{"compound": "cobalt boride Co2B", "space_group": "I4/mcm, No. 140", "system": "+1% axial strain in the [110] direction", "method": "PBEsol+SOC", "DOS near EF (about ±0.2 eV) [states/eV per atom]": 1.085, "largest local spin magnetic moment μ_spin [Bohr magnetons]": 0.924, "maximum absolute m_orb over all atomic sites [Bohr magnetons]": 0.037, "experimental value": "unstrained Co2B (tetragonal CuAl2-type, I4/mcm): ordered moment = 0.8 μB (for Co)"}
{"compound": "Ta3Si4Ge2", "space_group": "C2, No. 5", "method": "HSE06 hybrid DFT", "theoretical VBM–CBM gap [eV]": 0.00}